Computed values

crystal & space group & case & experiment & method & remark & result \\
\hline
V$_{2}$Ta$_{2}$Si$_{4}$As$_{3}$P & I4mm & - & - & SevenNet-0 (machine-learned potential) & - & formation energy -0.46 eV per atom \\
zincblende HgSe & F-43m & W at the Hg position, 1 out of 16 & - & r2SCAN & doubtful: the moment doesn't fit the electron count, so bands are partly filled on this k-mesh & net spin moment of the cell 1.407 μB; largest spin moment on one atom 0.923 μB \\
Cs$_{2}$Sb$_{2}$Al$_{2}$O$_{7}$ & P-3m1 & Rb at the Cs position, 1 out of 6 & - & SevenNet-l3i5 (machine-learned potential) & - & substitution energy -0.01 eV \\
stibnite Sb$_{2}$S$_{3}$ & Pnma & As at the Sb position (3-fold site), 1 out of 16 & - & rVV10 & - & substitution energy 0.46 eV \\
ordered TaSe$_{0.25}$S$_{2.75}$ & Pm & - & - & rev-vdW-DF2 & - & formation energy -0.97 eV per atom \\
InTe & C2/m & - & InTe (Fm-3m): volume = 29.22 Å³/atom (diffraction) & rev-vdW-DF2 & - & volume 36.4 Å³ per atom \\
ReW$_{3}$S$_{4}$Se$_{4}$ & Pmm2 & neutral Se on the W site (site 1 of 3), 24-atom cell, chemical potentials of the pure elements & - & TM & doubtful: it includes the strain energy of another functional's geometry & formation energy 4.93 eV \\
RhPd8 & I4/mmm & (110) surface, 11.6 Å film & - & r2SCAN & - & surface energy 1.72 J/m² \\